{"formula": "Cs3IBr2", "sg": "P-6m2", "xc": "DFT-PBE", "atomic volume [Å³/atom]": 53.6}
{"formula": "monoclinic ordered ZnSe0.5Te0.5", "sg": "Pm", "xc": "Stillinger-Weber (force field)", "atomic volume [Å³/atom]": 25.6}
{"formula": "cubic Pb", "sg": "Fm-3m", "xc": "DFT-r2SCAN", "atomic volume [Å³/atom]": 31.0, "experiment": "volume = 30.32 Å³/atom (diffraction)"}
{"formula": "tetragonal FeIr2Ni4Ge", "sg": "P4/mmm", "case": "under biaxial strain of -0.5% in the (100) plane", "xc": "DFT-PBE", "atomic volume [Å³/atom]": 12.3}
{"formula": "tetragonal GeZr4O10", "sg": "I4/mmm", "case": "at p = 8 GPa", "xc": "rigid-ion Morse (force field)", "atomic volume [Å³/atom]": 10.4}
{"formula": "hexagonal InSn2N", "sg": "P63/mmc", "xc": "DFT-PBE", "atomic volume [Å³/atom]": 21.5}
{"formula": "HfTiMo2Si8", "sg": "Pm", "case": "+0.8% biaxial strain in the (100) plane", "xc": "SevenNet-l3i5 (machine-learned potential)", "atomic volume [Å³/atom]": 14.6}
{"formula": "hexagonal Ni2Ge", "sg": "P63/mmc", "case": "at p = 6 GPa", "xc": "CHGNet 0.3.0 (machine-learned potential)", "atomic volume [Å³/atom]": 11.4}
{"formula": "hexagonal K3P", "sg": "P63/mmc", "xc": "DFT-PBE", "atomic volume [Å³/atom]": 36.2}
{"formula": "trigonal ordered Sn0.125Si0.875", "sg": "P3m1", "case": "under biaxial strain of +1% in the (0001) plane", "xc": "GFN1-xTB (tight binding)", "atomic volume [Å³/atom]": 23.4}
{"formula": "hcp Zn", "sg": "P63/mmc", "xc": "DFT-PBEsol", "atomic volume [Å³/atom]": 14.3, "experiment": "volume = 15.21 Å³/atom (diffraction)"}
{"formula": "tetragonal Sr2TiRuO6", "sg": "I4/m", "case": "under biaxial strain of -1.2% in the (100) plane", "xc": "DFT-PBE", "atomic volume [Å³/atom]": 12.1}
{"formula": "trigonal ordered In0.5Al0.5N", "sg": "P3m1", "xc": "PET-OMAD-S (machine-learned potential)", "atomic volume [Å³/atom]": 12.9}
{"formula": "tetragonal TiTaC2", "sg": "P4/mmm", "xc": "revPBE", "atomic volume [Å³/atom]": 10.9}
{"formula": "tetragonal CrN", "sg": "I4/mmm", "xc": "DFT-PBEsol", "atomic volume [Å³/atom]": 8.5, "experiment": "CrN (Fm-3m): volume = 8.92 Å³/atom (diffraction)"}
{"formula": "AlTaNbMo3", "sg": "Cmm2", "xc": "DFT-PBEsol", "atomic volume [Å³/atom]": 16.0}
{"formula": "rock-salt YN", "sg": "Fm-3m", "case": "under uniaxial strain of -1.6% in the [110] direction", "xc": "RPBE", "atomic volume [Å³/atom]": 14.9, "experiment": "unstrained YN (Fm-3m): volume = 14.50 Å³/atom (diffraction)"}
{"formula": "cubic BaTiO3", "sg": "Pm-3m", "case": "under biaxial strain of -3% in the (111) plane", "xc": "rigid-ion Morse (force field)", "atomic volume [Å³/atom]": 12.2, "experiment": "unstrained BaTiO3 (Pm-3m): volume = 12.86 Å³/atom (diffraction)"}
{"formula": "HoTb2Co4Si4", "sg": "Immm", "xc": "DFT-PBE", "atomic volume [Å³/atom]": 15.8}
{"formula": "trigonal ordered Cd0.5Hg0.5Te", "sg": "P3m1", "case": "at p = 1.5 GPa", "xc": "DFT-PBEsol", "atomic volume [Å³/atom]": 33.1}
{"formula": "rhombohedral Li2FeNi3O8", "sg": "R-3m", "case": "under uniaxial strain of +3% in the [0001] direction", "xc": "PET-OMat-S (machine-learned potential)", "atomic volume [Å³/atom]": 9.9}
{"formula": "monoclinic Zn2As2O7", "sg": "C2/m", "case": "under biaxial strain of +1.5% in the (100) plane", "xc": "PET-OMat-S+D3(BJ) (machine-learned potential)", "atomic volume [Å³/atom]": 12.4, "experiment": "unstrained Zn2As2O7 (C2/c): volume = 12.13 Å³/atom (240 K, diffraction)"}
{"formula": "hexagonal WC", "case": "under biaxial strain of -1.5% in the (0001) plane", "xc": "DFT-PBE", "atomic volume [Å³/atom]": 10.3, "experiment": "unstrained WC (P-6m2): volume = 10.38 Å³/atom (diffraction)"}
{"formula": "cubic Laves phase ScIr2", "xc": "MACE-MPA-0 (machine-learned potential)", "atomic volume [Å³/atom]": 16.8, "experiment": "volume = 16.53 Å³/atom (diffraction)"}